Within DFT-PBE, PtPdSi<sub>2</sub> [#31] (external pressure of 6 GPa) is found to have a calculated band gap of 0.00 eV.
Within DFT (LDA), 2H-CuScO<sub>2</sub> [#194] is found to have a volume of 12.2 Å³/atom. As measured, it has a volume of 12.79 Å³/atom (300 K, diffraction).
Sr<sub>2</sub>ZnN<sub>2</sub> [#139] ((001) in-plane biaxial strain of +2%) was studied in optB88-vdW (remark: without LO-TO splitting), where its highest zone-center phonon equals 648 cm-1.
Within MACE-MPA-0 (machine-learned potential), SiNb<sub>2</sub>N<sub>3</sub> [#164] is found to have a volume of 10.1 Å³/atom.
gamma-ZrH (external pressure of 6 GPa) was studied in DFT-PBE, where its lowest optical phonon at the zone centre (negative if imaginary) equals 147.5 cm⁻¹.
Within PBE+D3(BJ), SrPbSiGeO<sub>6</sub> [#47] ((001) in-plane biaxial strain of +3%) is found to have a volume of 11.4 Å³/atom.
Within optB86b-vdW, InAlO3 [R32] is found to have an electron effective mass of 0.26 m_e.
L1₁-ordered PtCu was studied in DFT-r2SCAN, where its formation energy equals -0.19 eV/atom.
WMoO<sub>6</sub> [#123] (external pressure of 7.5 GPa) was studied in DFT (LDA), where its density of states within about 0.2 eV of the Fermi level equals 0.079 states/eV per atom.
Within SCAN, Sr<sub>3</sub>Mn<sub>2</sub>O<sub>8</sub> [#166] is found to have a largest spin moment on one atom of 1.610 μB.
Within r2SCAN+rVV10, BiSbTe<sub>3</sub> [#10] (+3% uniaxial strain parallel to [010]) is found to have a calculated band gap of 0.18 eV.
Within HSE06@PBE, β-Y2Si2O7 [C2/m] is found to have a calculated smallest direct gap of 6.691 eV.
Within DFT-PBE, HfZrTi<sub>2</sub>O<sub>8</sub> [#21] (-1.5% uniaxial strain parallel to [010]) is found to have a volume of 13.0 Å³/atom.
Within EAM (force field), WMoAl<sub>10</sub> [#149] is found to have a volume of 17.0 Å³/atom.
rock-salt TiN [Fm-3m] (-3% biaxial strain in the (001) plane) was studied in optB86b-vdW, where its density of states within about 0.2 eV of the Fermi level equals 0.394 states/eV per atom, its mean Fermi velocity equals 7.377 10⁵ m/s, its energy relative to the unstrained cell equals 43.09 meV/atom and its mean in-plane stress, positive in tension equals -25.32 GPa.
Within B3LYP, SnWO5 [I4mm] (at 3 GPa) is found to have a calculated smallest direct gap of 4.278 eV.
Within PET-OMAD-S (machine-learned potential), rock-salt LaSe [Fm-3m] is found to have a volume of 27.3 Å³/atom. Experimentally, LaSe (Fm-3m) has a volume of 27.65 Å³/atom (diffraction).
Within GFN1-xTB (tight binding), wurtzite InN [#186] is found to have a shear modulus (Hill average) of 28.55 GPa, a Young's modulus (Hill average) of 76.22 GPa, an elastic constant C11 of 118.8 GPa, an elastic constant C12 of 57.00 GPa, an elastic constant C13 of 52.36 GPa and an elastic constant C33 of 131.1 GPa. In experiments on it, the C12 is 104 GPa (298 K). In experiments on InN (P63mc), the C11 is 225 GPa (film, grazing-incidence inelastic x-ray scattering), the C13 is 108 GPa (film, grazing-incidence inelastic x-ray scattering) and the C33 is 265 GPa (film, grazing-incidence inelastic x-ray scattering).
W<sub>2</sub>MoN<sub>3</sub> [#38] ((001) in-plane biaxial strain of +1%) was studied in DFT-r2SCAN (remark: doubtful), where its energy relative to the unstrained cell equals 4.938 meV/atom.
Within RPBE, Sc<sub>5</sub>In<sub>2</sub>N<sub>7</sub> [#139] (remark: doubtful: it includes the strain energy of another functional's geometry) is found to have a formation energy of -1.29 eV/atom.
A sheet of V<sub>2</sub>GeO<sub>2</sub> was studied in DFT-PBEsol, where its magnetic moment equals 0.41 μB/atom.
TiTaGe<sub>2</sub>Si<sub>2</sub> [#22] (shear strain of +4.5% between the [010] and [001] directions) was studied in DFT-PBE, where its density of states within about 0.2 eV of the Fermi level equals 0.292 states/eV per atom, its energy relative to the unstrained cell equals 7.948 meV/atom and its shear stress equals 3.639 GPa.
AgCrTe2 [R3m] (+3% biaxial strain in the (0001) plane) was studied in DFT-PBE, where its lowest optical phonon at the zone centre (negative if imaginary) equals 52.59 cm⁻¹.
Within DFT-PBE, In<sub>2</sub>ScAlN<sub>4</sub> [#8] is found to have an electron effective mass of 0.18 m_e.